{"compound": "orthorhombic CaSc2O4", "space_group": "Pnma", "method": "r2SCAN+rVV10", "DOS effective mass of electrons m_de [m₀]": 1.11, "hole density-of-states effective mass [m₀]": 2.73, "smallest vertical gap to the next band up among states near the conduction band edge [eV]": 0.21, "smallest principal value of the conduction-band effective mass tensor [m₀]": 0.64, "m*_e along the heaviest axis [m₀]": 1.94, "absolute CBM offset between spin channels [eV]": 0.00}
{"compound": "SnC2O4", "space_group": "C2/c", "method": "r2SCAN+rVV10", "maximum zone-center phonon frequency without the nonanalytic correction [1/cm]": 1653, "Raman efficiency of the most intense line between 120 and 400 cm⁻¹ [10⁻⁹ per cm and steradian]": 47.0, "Raman area ratio A_peak/A_total (strongest peak within 120–400 cm⁻¹ over full spectrum) [%]": 6, "combined scattering efficiency of all Raman peaks from 120 to 400 cm⁻¹ (longitudinal optical phonons omitted) [10⁻⁹ per cm and steradian]": 144.7}
{"compound": "K2NiF4-type Sr2VO4", "method": "r2SCAN+U", "K_0 [GPa]": 131, "measured": "bulk modulus 135 GPa (powder, Vinet fit)"}
{"compound": "orthorhombic Ba2MnS3", "space_group": "Pnma", "method": "r2SCAN+rVV10", "max. atomic moment [μ_B]": 4.09, "μ_0M [T]": 0.00, "energy gain of the FM state over the most stable alternative spin configuration [meV per magnetic atom]": -50, "measured": "ordered moment 3.38 μB (orthorhombic Pnma, single crystal, for Mn, 4 K, single-crystal neutron diffraction)"}
{"compound": "ScTiN2", "space_group": "I41/amd", "system": "(100) surface", "method": "DFT-r2SCAN", "surface energy [J/m^2]": 1.40}
{"compound": "hexagonal Y2Ge", "space_group": "P-62m", "method": "DFT-PBEsol", "K_0 [GPa]": 67}
{"compound": "Al4SbAs3", "space_group": "P-43m", "method": "r2SCAN+rVV10", "volume per atom [Å3/atom]": 24.3}
{"compound": "monoclinic Ga4V2O9", "space_group": "C2/m", "method": "DFT-r2SCAN", "shear modulus of elasticity [GPa]": 58, "E-modulus [GPa]": 157}
{"compound": "orthorhombic W3B2", "space_group": "Cmmm", "system": "spin-orbit: if heavy", "method": "the Boltzmann equation for a metal (r2SCAN, scaled by Ziman's formula, with PBEsol's spin-orbit correction)", "phonon-limited resistivity at 77 K from the Ziman formula (r2SCAN, including any spin-orbit correction) [μΩ cm]": 2.31}
{"compound": "tetragonal PbZrO4", "space_group": "I4_1/a", "system": "gap: HSE06, wavelength: 365, pitch: 164, height: 292", "method": "an index that was given by hand", "remark": "with an index that was given by hand", "flat-lens zone efficiency η under 365 nm illumination [%]": 66.8, "real part of the film's complex refractive index at 365 nm": 2.81, "k (film, λ = 365 nm)": 0.05}
{"compound": "SrY2O4", "space_group": "Pnma", "method": "G0W0 with spin-orbit coupling", "computed bandgap [eV]": 6.05, "measured": "band gap 6.1 eV (vacuum-ultraviolet reflectance)"}
{"compound": "orthorhombic KPtPb4", "space_group": "Immm", "method": "DFT-r2SCAN", "heat of formation [eV per atom]": -0.25}
{"compound": "tetragonal V8Ni (411)", "space_group": "I4/mmm", "system": "no spin", "method": "DFT-r2SCAN", "surface energy [J/m^2]": 2.94}
{"compound": "orthorhombic AlAsO3 (111)", "space_group": "Pnma", "method": "r2SCAN+rVV10", "surface energy [J/m^2]": 0.58}
{"compound": "orthorhombic Ti2AlGe3 (110)", "space_group": "Amm2", "method": "r2SCAN+rVV10", "surface energy [J/m^2]": 1.64}
{"compound": "Y3AlO6", "space_group": "Pnnm", "method": "DFT-HSE06", "computed bandgap [eV]": 3.64}